Formula & Space group & System & Theory & Remark & Result & experimental value \\
\hline
V$_{3}$O$_{4}$F$_{2}$ & Pmn2$_{1}$, #31 & - & HSE06 fit to orders, Monte Carlo & - & Curie temperature T$_{C}$ from exchange parameters fitted to HSE06 energies of magnetic configurations 152 K & - \\
Mn$_{2}$IrAl & Pm, #6 & - & r²SCAN & the magnetic order is undecided & net magnetic moment μ 0.00 Bohr magnetons per atom & - \\
Ir(OH)$_{3}$ & P2$_{1}$2$_{1}$2$_{1}$, #19 & - & r²SCAN & - & ΔE$_{f}$ -0.91 eV/atom & - \\
(110) Pb$_{3}$Ni$_{3}$O$_{11}$ surface & Pn-3, #201 & no spin & r²SCAN & - & surface energy 0.99 J/m² & - \\
Cu$_{3}$SiTe & P1, #1 & - & r2SCAN+rVV10 & - & ΔE$_{f}$ -0.01 eV/atom & - \\
BeO & P63/mmc & - & r²SCAN & - & volume per atom 8.4 Å3/atom & BeO (P63mc): volume 6.90 Å³/atom (diffraction) \\
scandium fluoride (ScF$_{3}$) & Pm-3m, #221 & - & the RPA on two polymorphs & - & RPA correction to the energy difference E − E$_{start}$ 0.0 meV atom⁻¹; RPA energy relative to the starting structure 0.0 meV atom⁻¹ & - \\
Ba$_{3}$MoO$_{5}$ & I4/mcm, #140 & double counting: following, bands: pbesol, kelvin: 600 & PBEsol+DMFT at 600 K, paramagnetic & - & paramagnetic bandgap E$_{g}$ calculated with DMFT 0.9 eV; maximum persistent local magnetic moment along one axis in the paramagnetic state (DMFT) 1.65 μ_B; largest unscreened (instantaneous) local moment along one axis within DMFT 2.06 μ_B & - \\
Sr$_{4}$Ti$_{4}$O$_{11}$ & Amm2, #38 & - & PBEsol+DMFT at 600 K, paramagnetic & - & DMFT mass enhancement 1.23; Sommerfeld coefficient γ per formula unit from DMFT 26.6 mJ/(mol K²); instantaneous local moment (DFT+DMFT) 1.28 μ_B; local magnetic moment at long times in dynamical mean-field theory 0.19 μ_B; DMFT gap in the paramagnetic phase 0.0 eV & - \\
Fe$_{21}$Al$_{9}$O$_{40}$ & C2, #5 & - & r2SCAN+U & - & maximum on-site magnetic moment 3.88 μ_B; spontaneous magnetization 0.08 T; energetic preference for ferromagnetism over the lowest-lying alternative ordering -131 meV per magnetic atom & - \\
Ti2RuO5 & Cc & - & r2SCAN+U & - & net magnetic moment μ 0.00 Bohr magnetons per atom & - \\
(0001) Bi$_{2}$Sb$_{2}$Te$_{3}$ surface & R-3m, #166 & - & r2SCAN+rVV10 & - & surface energy 0.20 J/m² & - \\
Sc4TiN5 & I4/mmm & - & r²SCAN & - & D$_{calc}$ 4.52 g cm⁻³; E$_{hull}$ (compound itself excluded from the hull) 15 meV atom⁻¹; cohesive energy E$_{c}$ 6.60 eV/atom; DOS at the Fermi level 0.15 per eV per atom & - \\
(211) Nb$_{6}$WBi surface & Pm-3, #200 & - & r²SCAN & - & surface energy 2.24 J/m² & - \\
CuScGaPN$_{4}$ & I-4, #82 & - & r²SCAN & - & volume per atom 11.2 Å3/atom & - \\
CaO6P2Ti & P-1, no. 2 & - & r2SCAN+U & - & D$_{calc}$ 3.21 g cm⁻³; E$_{hull}$ (compound itself excluded from the hull) 86 meV atom⁻¹ & - \\
chromium trihydride (CrH$_{3}$) & R-3c, #167 & - & r2SCAN+rVV10 & - & net magnetic moment μ 0.00 Bohr magnetons per atom & - \\
(010) Mn$_{4}$RhAl surface & Amm2, #38 & - & r²SCAN & - & workfunction 4.03 eV & - \\
(010) CdZn$_{2}$TeSe$_{2}$ surface & Cc, #9 & - & r2SCAN+rVV10 & - & valence band maximum below the vacuum level 5.81 eV & - \\
LiZn$_{2}$CoMn$_{2}$O$_{8}$ & C222$_{1}$, #20 & - & r2SCAN+U & the magnetic order is undecided & maximum on-site magnetic moment 2.60 μ_B; spontaneous magnetization 0.51 T; energetic preference for ferromagnetism over the lowest-lying alternative ordering 0.0 meV per magnetic atom & - \\
Mn$_{2}$RhPt & Pmmm, #47 & - & r²SCAN & - & net magnetic moment μ 0.00 Bohr magnetons per atom & - \\
CoSnF$_{7}$ & P-1, #2 & - & r2SCAN+U+rVV10 & - & D$_{calc}$ 4.32 g cm⁻³; E$_{hull}$ (compound itself excluded from the hull) 22 meV atom⁻¹ & - \\
WFe3Co8Ga4 & P4/mmm & - & r²SCAN & - & net magnetic moment μ 1.13 Bohr magnetons per atom & - \\
NbV4Ga3 & Cmmm & - & r²SCAN & - & net magnetic moment μ 0.00 Bohr magnetons per atom & - \\
NaRuO3 & Imma & - & r²SCAN & - & volume per atom 10.8 Å3/atom & - \\
LaSi & Cmcm & - & r²SCAN & - & ΔE$_{f}$ -0.81 eV/atom & LaSi (Pnma): formation enthalpy -130 kJ/mol (298 K) \\
ZnScNb$_{2}$N$_{5}$ & P3m1, #156 & - & r²SCAN & - & ΔE$_{f}$ -1.02 eV/atom & - \\
LaIBr & R3m, #160 & - & r2SCAN+D4 & - & D$_{calc}$ 5.05 g cm⁻³; E$_{hull}$ (compound itself excluded from the hull) 11 meV atom⁻¹ & - \\
BeB2 & F-43m & - & r²SCAN & - & D$_{calc}$ 2.55 g cm⁻³; E$_{hull}$ (compound itself excluded from the hull) 97 meV atom⁻¹; cohesive energy E$_{c}$ 5.40 eV/atom & BeB2 (phase not stated): density 2.42 g/cm³ (theoretical density) \\
K$_{21}$Sm$_{5}$Th$_{3}$Sb$_{16}$ & R3, #146 & - & r2SCAN+rVV10 & - & ΔE$_{f}$ -0.72 eV/atom & - \\
cobalt oxyhydroxide (CoO(OH)) & Pnma, #62 & (101) face, no spin & r2SCAN+rVV10 & - & valence band maximum below the vacuum level 5.21 eV & - \\
AgNiPd$_{3}$Se$_{4}$ & P2$_{1}$, #4 & - & r²SCAN & - & volume per atom 18.2 Å3/atom & - \\